With SevenNet-l3i5 (machine-learned potential), we obtain for Ag2Co3Ir [P2/m] a lowest optical phonon at the zone centre (negative if imaginary) of -37.19 cm⁻¹.
With GGA-PBEsol, we obtain for As6BaCa3Sr2 [R32] a transverse speed of sound in a polycrystal of 2.502 km/s and an elastic Debye temperature of 270.2 K.
With r2SCAN+D3(BJ)-ATM+SOC, we obtain for Cs2ScCl5 [P4/mmm] a volume of 34.7 Å³/atom.
Calculations on Al6AsP5 [P-4m2] with r²SCAN (remark: without LO-TO splitting) yield a top optical phonon of 484 cm-1.
In the lab, Cu2GeS3 (Cc) shows a formation enthalpy of -214 kJ/mol (by electromotive force measurements). With vdW-DF, we obtain for copper germanium sulphide [Imm2] (remark: doubtful: it includes the strain energy of another functional's geometry) an energy of formation of -0.32 eV/atom.
Calculations on BiNa2Rb [Fm-3m] with SevenNet-0 (machine-learned potential) yield an energy of formation of -0.34 eV/atom.
With HSE, we obtain for MgCd4O5 [I-4] (-1.5% uniaxial strain along [001]) a lattice constant a of 7.890 Å, a lattice constant c of 4.904 Å, a density of 6.027 g/cm³, a mean distance to the nearest neighbour of 2.084 Å, a shortest distance from Cd to its first shell of neighbours of 2.190 Å and a longest distance from Cd to its first shell of neighbours of 2.201 Å.
Calculations on Al6As5Sb [P3m1] ((0001) biaxial strain, ε = -3%) with HSE yield a calculated band gap of 0.63 eV.
With MACE-MPA-0 (machine-learned potential), we obtain for Ir2CuZn [P4mm] (+0.75% uniaxial strain along [100]) (remark: without LO-TO splitting) a top optical phonon of 198 cm-1.
Calculations on Ag2Ga2La [I4/mmm] with HSE12s yield a volume of 21.5 Å³/atom.
With r2SCAN+D4, we obtain for AlAs4In3 [R3m] (under uniaxial strain of +0.8% in the [11-20] direction) an energy relative to the unstrained cell of 0.453 meV/atom and a uniaxial stress, positive in tension of 0.676 GPa.
Calculations on strontium hexafluorogermanate [Fm-3m] with r²SCAN yield a static permittivity of 4.2.